First-principles data

Calculations on ZnCd<sub>3</sub>S<sub>4</sub> (space group P-43m) with DFT (PBEsol) yield a density of 4.729 g/cm³, a mean distance to the nearest neighbour of 2.409 Å, a lattice constant a of 5.712 Å and a mean distance from the S site to its 4 nearest neighbours of 2.476 Å.

With DFT (PBEsol), we obtain for AlGaSc<sub>2</sub>O<sub>6</sub> (space group Cm) a density of 4.290 g/cm³, a mean distance to the nearest neighbour of 1.923 Å, a lattice constant a of 11.77 Å, a lattice constant b of 3.054 Å, a lattice constant c of 6.362 Å and a β of the conventional cell of 106.9 °.

In experiments on SiC (α (mainly 6H), P63mc), the density is 3216 kg/m³, or 3.216 g/cm³ (ceramic, hot-pressed, Al-based sintering aid). Calculations on rock-salt SiC (space group Fm-3m) with DFT (PBE) yield a density of 3.994 g/cm³, a mean distance to the nearest neighbour of 2.027 Å, a lattice constant a of 4.055 Å and a shortest distance from Si to another atom of 2.027 Å.

Calculations on MoTiN<sub>2</sub> (space group P-3m1) (P-3m1-type order, 25% pairs of dissimilar atoms) with DFT (PBEsol) yield a density of 7.429 g/cm³ and a mean distance to the nearest neighbour of 2.127 Å.

Calculations on Ni<sub>2</sub>GdSi<sub>3</sub> (space group P6/mmm) with DFT (PBEsol) yield a density of 7.101 g/cm³, a mean distance to the nearest neighbour of 2.476 Å, a lattice constant a of 5.074 Å, a lattice constant c of 3.765 Å and a mean distance from the Gd site to its 18 nearest neighbours of 3.082 Å.

Experiment gives TiNi (Pm-3m) a density of 6.5 g/cm³ (β) and a = 3.015 Å (B2, 298 K). Calculations on B2 TiNi (space group Pm-3m) with DFT (PBEsol) yield a density of 6.770 g/cm³, a mean distance to the nearest neighbour of 2.570 Å, a lattice constant a of 2.968 Å and a mean distance from the Ni site to its 8 nearest neighbours of 2.570 Å.

With DFT (PBEsol), we obtain for NbWCo4 (space group F-43m) a density of 11.92 g/cm³, a mean distance to the nearest neighbour of 2.458 Å, a lattice constant a of 6.585 Å and a mean distance from the Nb site to its 16 nearest neighbours of 2.761 Å.

With rev-vdW-DF2, we obtain for Sn<sub>2</sub>SSe (space group P2<sub>1</sub>/c) a density of 5.539 g/cm³, a mean distance to the nearest neighbour of 2.691 Å, a lattice constant a of 6.023 Å, a lattice constant b of 11.55 Å, a lattice constant c of 6.016 Å and a β of the conventional cell of 93.51 °.

In experiments on NiI2 (R-3m), the density is 5.834 g/cm³ (hexagonal) and a = 3.934, c = 19.809 Å (single crystal, single-crystal X-ray diffraction). With rev-vdW-DF2, we obtain for CdCl2-type NiI2 (space group R-3m) (remark: not the ground state) a density of 5.989 g/cm³, a mean distance to the nearest neighbour of 2.721 Å, a lattice constant a of 3.918 Å, a lattice constant c of 19.56 Å and a mean distance from the I site to its 3 nearest neighbours of 2.721 Å.

With DFT (PBE), we obtain for PbAlAu<sub>2</sub>Li<sub>4</sub> (space group R3m) a density of 8.034 g/cm³, a mean distance to the nearest neighbour of 2.688 Å, a lattice constant a of 4.525 Å, a lattice constant c of 22.93 Å and a mean distance from the Al site to its 8 nearest neighbours of 2.724 Å.

With DFT (PBEsol), we obtain for MgCa<sub>2</sub>H<sub>4</sub>Sb<sub>2</sub>O<sub>10</sub> (space group P-1) a density of 3.909 g/cm³, a mean distance to the nearest neighbour of 1.635 Å, a lattice constant a of 5.794 Å, a lattice constant b of 6.132 Å, a lattice constant c of 7.452 Å and a mean distance from the Sb site to its 4 nearest neighbours of 1.916 Å.

Calculations on Lu2InGaSe6 (space group P-3m1) with DFT (r2SCAN) yield a density of 5.974 g/cm³, a mean distance to the nearest neighbour of 2.731 Å, a lattice constant a of 4.437 Å, a lattice constant c of 16.43 Å and a mean distance from the Lu site to its 5 nearest neighbours of 2.670 Å.

With rev-vdW-DF2, we obtain for InB<sub>3</sub>N<sub>4</sub> (space group P-6m2) a density of 3.487 g/cm³, a mean distance to the nearest neighbour of 1.702 Å, a lattice constant a of 2.947 Å, a lattice constant c of 12.87 Å and a mean distance from the In site to its 3 nearest neighbours of 1.702 Å.

Experiment gives GeSe (orthorhombic, Pnma) at ambient pressure a density of 5.6 g/cm³ (298 K). With DFT (r2SCAN), we obtain for rhombohedral GeSe (under 2 GPa) a density of 5.646 g/cm³, a mean distance to the nearest neighbour of 2.625 Å and a shortest distance from Ge to another atom of 2.625 Å.

Calculations on Sn<sub>2</sub>Si<sub>3</sub> (space group Imm2) with DFT (r2SCAN) yield a density of 4.184 g/cm³, a mean distance to the nearest neighbour of 2.517 Å, a lattice constant a of 4.137 Å, a lattice constant b of 4.167 Å, a lattice constant c of 29.62 Å and a mean distance from the Sn site to its 4 nearest neighbours of 2.625 Å.

As measured, YOF (R-3m) has a density of 5.23 g/cm³ (rhombohedral, powder, X-ray density, X-ray diffraction) and a = 3.82, c = 18.97 Å. Calculations on rhombohedral YOF (space group R-3m) (started as R-3m) with DFT (r2SCAN) yield a density of 5.230 g/cm³, a mean distance to the nearest neighbour of 2.314 Å, a lattice constant a of 3.797 Å, a lattice constant c of 18.90 Å and a shortest distance from Y to another atom of 2.262 Å.